First-principles data

| compound | space group | system | measured | method | remark | result |
|---|---|---|---|---|---|---|
| Ta2O5 | Pmmn | +2.25% biaxial strain in the (010) plane | - | PBE | - | hole mass (harmonic mean over directions) 2.442 m_e; energy relative to the unstrained cell 11.68 meV/atom; mean in-plane stress, positive in tension 5.768 GPa |
| Lu2ScIn9 | P-3m1 | - | - | MS2 | - | calculated band gap 0.00 eV |
| Zr3HfO8 | R-3m | at 20 GPa | - | PBEsol | - | calculated smallest direct gap 3.923 eV |
| Sr2ScTaO6 | Pmm2 | - | - | LDA | - | calculated smallest direct gap 1.601 eV |
| ordered Mg0.5Cd0.5S0.5Se0.5 | R3m | - | - | revPBE | - | calculated band gap 1.86 eV |
| Ru3Co2Cu | Pm | -2% uniaxial strain along [010] | - | PBE | - | lattice constant a 4.514 Å; lattice constant b 2.581 Å; lattice constant c 6.454 Å; density 10.71 g/cm³; mean distance to the nearest neighbour 2.528 Å; shortest distance from Co to its first shell of neighbours 2.492 Å |
| AlGa2P3 | Imm2 | - | - | PBEsol | - | volume 20.2 Å³ per atom |
| ordered In0.5Ga0.5S | P-6m2 | - | - | WC | - | mean electron mass 0.15 electron masses |
| SnZrO3 | Pm-3m | at 5 GPa | - | PBEsol | - | Poisson's ratio (Hill average) 0.311; longitudinal speed of sound in a polycrystal 6.920 km/s; transverse speed of sound in a polycrystal 3.621 km/s; elastic Debye temperature 505.1 K |
| ZrMoN2 | P3m1 | +2.25% shear strain between [0001] and [1-100] | - | r2SCAN | - | density of states within about 0.4 eV of the Fermi level 0.408 states/eV per atom; energy relative to the unstrained cell 3.712 meV/atom; shear stress 4.636 GPa |
| CaAu5 | F-43m | - | - | PBE | - | volume 20.2 Å³ per atom |
| FePb2TaO6 | Fm-3m | - | - | PBE | not the ground state | density 9.418 g/cm³; mean distance to the nearest neighbour 2.176 Å; lattice constant a 8.077 Å; mean distance from the Fe site to its 6 nearest neighbours 2.037 Å |
| Si7Ge3Sn4 | Imm2 | +1.5% uniaxial strain along [010] | - | PET-OMat-S (machine-learned potential) | - | volume 25.4 Å³ per atom |
| Na3ClI2 | P-3m1 | -1.5% biaxial strain in the (0001) plane | - | PBE | - | lattice constant a 4.353 Å; lattice constant c 10.97 Å; density 3.303 g/cm³; mean distance to the nearest neighbour 3.071 Å; shortest distance from I to its first shell of neighbours 3.192 Å; longest distance from I to its first shell of neighbours 3.195 Å |
| ordered Ge0.25Si0.75O2 | P-4 | +1% biaxial strain in the (001) plane | - | PBEsol | - | energy relative to the unstrained cell 0.388 meV/atom; mean in-plane stress, positive in tension 0.408 GPa |
| CrSBr | Pmmn | -1.6% uniaxial strain along [001] | unstrained CrSBr (orthorhombic layered van der Waals, Pmmn): saturation moment per atom 0.9167 μB (single crystal, in a saturating field, magnetization) | rev-vdW-DF2 | - | net moment 1.00 μB per atom |